Computed values

crystal, symmetry, system, method, remark, result, experiment
monoclinic NaSbS2, "C2/c, No. 15", S self-interstitial (S_i), DD-RSH-CAM, further charges may be stable, (0/2−) charge transition level above the VBM 1.23 eV; (0/2−) charge transition level below the CBM 0.59 eV, -
TiMn2, P63/mmc, -, r2SCANh, -, E_form 0.01 eV/atom, "formation enthalpy -86.75 kJ/mol (298 K, drop calorimetry)"
TiFeAl, Pnma, -, r2SCAN + spin-orbit coupling, -, magnetocrystalline anisotropy constant 0.075 MJ/m³; E_MAE 0.020 meV per magnetic atom, -
Rb2K3OsO6, C2/m, -, r2SCAN, -, electric field gradient (EFG) Vzz at osmium nuclei 17.6 ×10²¹ V/m²; asymmetry parameter of the electric field gradient at Os 0.07; magnitude of e²qQ/h at the Os site 366 MHz; highest NQR transition frequency for Os 183 MHz, -
LaVOSe2, C2/m, -, r2SCAN, -, electric field gradient (EFG) Vzz at lanthanum nuclei 11.3 ×10²¹ V/m²; asymmetry parameter of the electric field gradient at La 0.14; magnitude of e²qQ/h at the La site 56.3 MHz; highest NQR transition frequency for La 12.0 MHz; electric field gradient (EFG) Vzz at oxygen nuclei -2.08 ×10²¹ V/m²; asymmetry parameter of the electric field gradient at O 0.57, -
Bi3SbO7, "P-1, No. 2", "Sb-site W (W_Sb), at (0, 0, 0), Wyckoff 1a", r2SCAN with HSE06 band edges, -, (+/0) charge transition level above the VBM 2.62 eV; (+/0) charge transition level below the CBM 0.91 eV, -
ordered AgTe0.5S1.5, "Cc, No. 9", -, r2SCAN, -, "single-axis rms displacement u_rms (Ag, 0 K) 0.058 angstrom; single-axis rms displacement u_rms (Te, 0 K) 0.042 angstrom; single-axis rms displacement u_rms (S, 0 K) 0.058 angstrom", -
CaB12H12, C2/c, holes, HSE06 + spin-orbit coupling, "The holes are so heavy that they may hop rather than move in bands, which the calculation assumes", thermopower at 900 K for a doping level of 1e+18 cm⁻³ 875 μV K⁻¹; thermopower at 900 K for a doping level of 1e+19 cm⁻³ 677 μV K⁻¹; thermopower at 900 K for a doping level of 1e+20 cm⁻³ 478 μV K⁻¹; thermopower at 900 K for a doping level of 1e+21 cm⁻³ 281 μV K⁻¹, -
AcIrH4, "C2/c, No. 15", -, r2SCAN, -, asymmetry parameter of the electric field gradient at Ac 0.35; electric field gradient (EFG) Vzz at iridium nuclei 81.6 ×10²¹ V/m²; asymmetry parameter of the electric field gradient at Ir 0.05; magnitude of e²qQ/h at the Ir site 1610 MHz; highest NQR transition frequency for Ir 805 MHz, -
YNi4, "C2/m, No. 12", -, r2SCAN + spin-orbit coupling, -, anisotropy field 1.6 T; κ (magnetic hardness) 1.99; theoretical limit of the magnetic energy product (BH)_max 8 kJ/m³, -
LaAuGe, "P6_3mc, No. 186", -, r2SCAN, -, electric field gradient (EFG) Vzz at gold nuclei 43.0 ×10²¹ V/m²; asymmetry parameter of the electric field gradient at Au 0.00, -
LaIr3Al2, "P6/mmm, No. 191", -, r2SCAN, -, magnitude of e²qQ/h at the Ir site 383 MHz; highest NQR transition frequency for Ir 217 MHz, -
AuBi2As, "R-3m, No. 166", -, r2SCAN+rVV10, -, electric field gradient (EFG) Vzz at gold nuclei -5.15 ×10²¹ V/m²; asymmetry parameter of the electric field gradient at Au 0.00; magnitude of e²qQ/h at the Au site 68.1 MHz; highest NQR transition frequency for Au 34.1 MHz, -
rhenium(0001)/ζ-Fe2N-type dimolybdenum carbide (101) interface, -, -, r2SCAN+rVV10, -, W_sep 4.35 J/m^2; adhesion energy Wad (capped at twice the metal's surface energy) 4.35 J/m^2; Young's contact angle 67 deg, -
BaAl2O4, "P6_322, No. 182", holes in the valence band, r2SCAN + spin-orbit coupling, -, maximum S²σ/τ at 300 K 24 ×10¹⁰ W/(m K² s); maximum S²σ/τ at 600 K 30 ×10¹⁰ W/(m K² s); maximum S²σ/τ at 900 K 30 ×10¹⁰ W/(m K² s), -
SiSeS, "Ima2, No. 46", -, r2SCAN+rVV10, -, "single-axis rms displacement u_rms (Si, 0 K) 0.053 angstrom; single-axis rms displacement u_rms (Se, 0 K) 0.052 angstrom; single-axis rms displacement u_rms (S, 0 K) 0.060 angstrom", -
HgGa2Br8, C2/c, -, r2SCAN+rVV10, -, electric field gradient (EFG) Vzz at mercury nuclei -10.1 ×10²¹ V/m²; asymmetry parameter of the electric field gradient at Hg 0.01; magnitude of e²qQ/h at the Hg site 94.1 MHz; highest NQR transition frequency for Hg 47.1 MHz, -
HfAuGa, "P-6m2, No. 187", -, r2SCAN, -, electric field gradient (EFG) Vzz at gold nuclei 5.07 ×10²¹ V/m²; asymmetry parameter of the electric field gradient at Au 0.00; magnitude of e²qQ/h at the Au site 67.1 MHz; highest NQR transition frequency for Au 33.5 MHz, -
Si3N4 glass, -, "Si-site Co (Co_Si), site average", HSE06, this method failed its lab check in oxides; a learned potential made the glass, (0/−) charge transition level above the VBM 0.62 eV; (0/−) charge transition level below the CBM 3.59 eV; (−/2−) charge transition level above the VBM 1.73 eV; (−/2−) charge transition level below the CBM 2.48 eV; (2−/3−) charge transition level above the VBM 4.03 eV; (2−/3−) charge transition level below the CBM 0.18 eV, -
Mn4Pd15Bi, "P4/mmm, No. 123", -, r2SCAN + spin-orbit coupling, -, magnetocrystalline anisotropy constant 0.20 MJ/m³; E_MAE 0.094 meV per magnetic atom, -
K4Nb8SiO18(PO4)4, "P-4m2, No. 115", "antisite Nb on the Si sublattice (Nb_Si), under the most favorable growth conditions for the defect", r2SCAN with HSE06 band edges, "further charges may be stable; By its imaginary polar vibration the perfect crystal would distort at 0 K, and these numbers are for the undistorted form", formation energy in the +1 charge state with the Fermi level at the valence band maximum -3.18 eV, -
hafnium(0001)/Ga-terminated 211 MAX-type Ti2GaC(0001) interface, -, -, r2SCAN+rVV10, this method failed its lab check, Young's contact angle 45 deg, -
LaFe2SiC, Cmcm, -, r2SCAN + spin-orbit coupling, -, μ_orb of Fe (spins ∥ b) 0.086 μB; μ_orb of Si (spins ∥ b) -0.004 μB; Fe orbital magnetic moment (spin quantization axis along a) 0.045 μB; Si orbital magnetic moment (spin quantization axis along a) -0.004 μB, -
BaSrZn2O2Se2, P3m1, Sr vacancy, r2SCAN with HSE06 band edges, further charges may be stable, "zero-phonon transition energy for electron capture by the q = -1 defect 1.84 eV; relaxation energy E_rel (electron capture, initial charge -1) 0.63 eV; mean phonon energy Eph for capture of an electron by the -1 charge state 27 meV; Huang–Rhys factor S (lower bound, electron capture, q = -1) 23.6; classical electron capture barrier for charge state -1 0.59 eV; peak photon energy emitted if electron capture by the -1 charge state is radiative 1.22 eV", -
nickel oxide (100) on top of lead sulfide (100), -, -, r2SCAN+rVV10 with HSE06 band edges, this method missed its lab check, CBO (NiO − PbS) 3.37 eV, -
K2NiMnS4, "Fddd, No. 70", -, r2SCAN + spin-orbit coupling, -, magnetocrystalline anisotropy constant 0.082 MJ/m³; E_MAE 0.050 meV per magnetic atom, -
Rb2AmO3, C2/m, -, r2SCAN, -, E_coh 4.30 eV/atom; D_calc 6.83 g/cm³, -
ScVAu4, "P4/mmm, No. 123", -, r2SCAN + spin-orbit coupling, -, V orbital magnetic moment (spin quantization axis along c) 0.026 μB, -
ruthenium disulfide (100) on top of bismuth oxybromide (001), -, -, r2SCAN+rVV10 with HSE06 band edges, this method missed its lab check, CBO (RuS2 − BiOBr) 1.02 eV, -
VCoSi, "Pnma, No. 62", -, r2SCAN, -, magnitude of e²qQ/h at the Co site 16.3 MHz; highest NQR transition frequency for Co 3.22 MHz; electric field gradient (EFG) Vzz at silicon nuclei 1.15 ×10²¹ V/m²; asymmetry parameter of the electric field gradient at Si 0.63, -
cubic carbon(111) with a CsS(010) overlayer, -, -, r2SCAN+rVV10, -, shortest distance across the interface 3.10 angstrom, -
Mn2Pd5Zn, "Pbam, No. 55", -, r2SCAN + spin-orbit coupling, -, magnetocrystalline anisotropy constant 0.034 MJ/m³; E_MAE 0.012 meV per magnetic atom, -